Formula  Space group  Case  Method  Atomic volume [Å^3/atom]  experiment
B2 CuZr  -  +2% biaxial strain in the (111) plane  PBE  17.9  -
Cd3Zn5S8  P3m1  +1% uniaxial strain along [1-100]  SevenNet-l3i5 (machine-learned potential)  22.5  -
Zr4Fe6AlSb  P-3m1  spins ferromagnetic  PBEsol  15.0  -
α-GaPO4  P3121  +2.4% biaxial strain in the (0001) plane  LDA  12.8  unstrained GaPO4 (P3121): volume 12.60 Å³/atom (173 K, diffraction)
monoclinic cobalt monogermanide  -  +3% biaxial strain in the (001) plane  PBE  14.0  -
Sr2OCl2  Cmmm  -  SevenNet-0+D3(BJ) (machine-learned potential)  23.7  -
Ca3Zn4As4  Immm  at 10 GPa  MACE-MPA-0 (machine-learned potential)  18.7  -
Hg5Zn3SSe7  R3m  -  Stillinger-Weber (force field)  25.6  -
TiSi4C5  R3m  +1.2% biaxial strain in the (11-20) plane  PBE  11.2  -
V4AlC3 MAX phase  -  -  PBE  10.6  -
Hf3Zr2CN4  R3m  +2% biaxial strain in the (10-10) plane  PBEsol  12.0  -
AgAlTe2  P3m1  -  BLYP  34.9  AgAlTe2 (I-42d): volume 29.31 Å³/atom (diffraction)
DyCoSi3  Pm-3m  -  PBE  15.4  -
WTiCAl  R3m  -  PBE  13.7  -
InGaNSb  P3m1  at 1.5 GPa  LDA  20.6  -
GeSi2O6  C222  -  r²SCAN  14.6  -